{"formula": "YTiO₃", "sg": "Pm3̄m", "xc": "PET-OMat-S (machine-learned potential)", "V/N [Å³/atom]": 11.8, "expt.": "YTiO3 (Pnma): volume 11.47 Å³/atom (127 K, diffraction)"}
{"formula": "ordered Cd₀.₁Zn₀.₉", "sg": "Amm2", "case": "biaxial ε_∥ = +0.75%, (001) plane", "xc": "SevenNet-0 (machine-learned potential)", "V/N [Å³/atom]": 16.1}
{"formula": "zincblende Si₀.₅Ge₀.₅", "xc": "PBE", "V/N [Å³/atom]": 22.1}
{"formula": "Ni₂InBi", "sg": "P4mm", "case": "external pressure of 16 GPa", "xc": "PBE", "V/N [Å³/atom]": 16.3}
{"formula": "AuGa₂", "sg": "Fm3̄m", "xc": "PBE+D3", "V/N [Å³/atom]": 19.1, "expt.": "volume 18.57 Å³/atom (diffraction)"}
{"formula": "boron phosphide (BP)", "sg": "P6̄m2", "case": "biaxial ε_∥ = +2%, (0001) plane", "xc": "GFN1-xTB (tight binding)", "V/N [Å³/atom]": 16.5, "expt.": "unstrained BP (F-43m): volume 11.77 Å³/atom (diffraction)"}
{"formula": "AlGa3P4", "sg": "P-43m", "xc": "PBE+D3(BJ)", "V/N [Å³/atom]": 20.6}
{"formula": "ordered Sn₀.₆₂₅Si₀.₃₇₅", "sg": "P3m1", "case": "external pressure of 2 GPa", "xc": "GFN1-xTB (tight binding)", "V/N [Å³/atom]": 28.2}
{"formula": "CaCd2ZnO4", "sg": "Cm", "xc": "PBE", "V/N [Å³/atom]": 15.9}
{"formula": "Ru3IrO8", "sg": "Cmmm", "case": "+1% biaxial strain in the (010) plane", "xc": "r²SCAN", "V/N [Å³/atom]": 10.7}
{"formula": "ordered Zr₀.₂₅Hf₀.₇₅O₂", "sg": "P2/m", "xc": "PBE", "V/N [Å³/atom]": 12.9}
{"formula": "GeSi5N8", "sg": "Pm", "case": "+1.6% biaxial strain in the (010) plane", "xc": "LDA", "V/N [Å³/atom]": 10.9}